Calculated properties

Sc2InN3 in P-3m1 (at 8 GPa) was studied in DFT (PBEsol) (remark: without LO-TO splitting), where its highest optical phonon frequency at Γ equals 643 cm^-1. Rb2AlF6 in P-3m1, trigonal was studied in SevenNet-l3i5 (machine-learned potential) (remark: without LO-TO splitting), where its highest optical phonon frequency at Γ equals 488 cm^-1. InAlGe2 in P4/mmm, tetragonal (on the lattice of InAlSn2) was studied in DFT (LDA) (remark: without LO-TO splitting), where its highest optical phonon frequency at Γ equals 179 cm^-1. Within DFT (LDA), V2O in P-3m1 (remark: without LO-TO splitting) is found to have a highest optical phonon frequency at Γ of 525 cm^-1. Hf3Se2 in I4/mmm (on the lattice of Hf3Te2) was studied in rVV10 (remark: without LO-TO splitting), where its highest optical phonon frequency at Γ equals 191 cm^-1. tetragonal diplatinum silicide (+2% uniaxial strain along [001], other dimensions held) was studied in hybrid DFT (HSE06) (remark: without LO-TO splitting), where its highest optical phonon frequency at Γ equals 317 cm^-1. Within DFT (LDA), Tl2Ga2S3Te in P3m1, trigonal (at 1 GPa) (remark: without LO-TO splitting) is found to have a highest optical phonon frequency at Γ of 281 cm^-1. BiTeF in P3m1, trigonal (+1.6% uniaxial strain along [11-20], other dimensions held) was studied in r2SCAN+D3(BJ) (remark: without LO-TO splitting), where its highest optical phonon frequency at Γ equals 175 cm^-1. Within DFT (PBEsol), K3NaO2 in P-4m2 (remark: without LO-TO splitting) is found to have a highest optical phonon frequency at Γ of 311 cm^-1. Within DFT (PBEsol), Mg2Zn3S2Se3 in R3m (remark: without LO-TO splitting) is found to have a highest optical phonon frequency at Γ of 374 cm^-1. Within CHGNet 0.3.0 (machine-learned potential), CsCl-type MnRh (+2.4% biaxial strain in the (110) plane, other dimensions held) (remark: without LO-TO splitting) is found to have a highest optical phonon frequency at Γ of 110 cm^-1. Within DFT (r2SCAN), Mg2Zn3Te5 in I-4m2, tetragonal (+1.5% uniaxial strain along [110], other dimensions held) (remark: without LO-TO splitting) is found to have a highest optical phonon frequency at Γ of 298 cm^-1. Within HSE03, NbRu2Ni in P4/mmm (remark: without LO-TO splitting) is found to have a highest optical phonon frequency at Γ of 245 cm^-1. CaYTiPt2 in I-4m2 was studied in PET-OMAD-S (machine-learned potential) (remark: without LO-TO splitting), where its highest optical phonon frequency at Γ equals 243 cm^-1. Within DFT (PBEsol), lithium nitrate in R-3c, rhombohedral (remark: without LO-TO splitting) is found to have a highest optical phonon frequency at Γ of 1410 cm^-1. As measured, it has a highest zone-centre phonon of 1385 cm⁻¹ (single crystal, polarized Raman spectroscopy). Within hybrid DFT (HSE06), TaNi2Si2 in I4/mmm (remark: without LO-TO splitting) is found to have a highest optical phonon frequency at Γ of 564 cm^-1. Within HSEsol, Ti2FeIr2PtAl2 in P-4m2 (remark: without LO-TO splitting) is found to have a highest optical phonon frequency at Γ of 392 cm^-1. CdBiS2I in C2/m, monoclinic (on the lattice of MgBiS2I) was studied in DFT (PBEsol) (remark: without LO-TO splitting), where its highest optical phonon frequency at Γ equals 295 cm^-1. Within DFT (r2SCAN), SrCa3S4 in P4/mmm, tetragonal (+0.75% uniaxial strain along [110]) (remark: without LO-TO splitting) is found to have a highest optical phonon frequency at Γ of 293 cm^-1. Zr2Ni2Sn in Cmmm, orthorhombic was studied in DFT (LDA) (remark: without LO-TO splitting), where its highest optical phonon frequency at Γ equals 265 cm^-1. Within DFT (PBEsol), Ni5GeSi in P4/mmm (remark: without LO-TO splitting) is found to have a highest optical phonon frequency at Γ of 416 cm^-1. Within rigid-ion Morse (force field), Ba4Ge3O10 in I4/mmm, tetragonal (remark: without LO-TO splitting) is found to have a highest optical phonon frequency at Γ of 718 cm^-1. Within DFT (r2SCAN), LiVF6 in C2/m (remark: without LO-TO splitting) is found to have a highest optical phonon frequency at Γ of 689 cm^-1. Within DFT (r2SCAN), Sc2In2GaN5 in C2/m, monoclinic (remark: without LO-TO splitting) is found to have a highest optical phonon frequency at Γ of 620 cm^-1.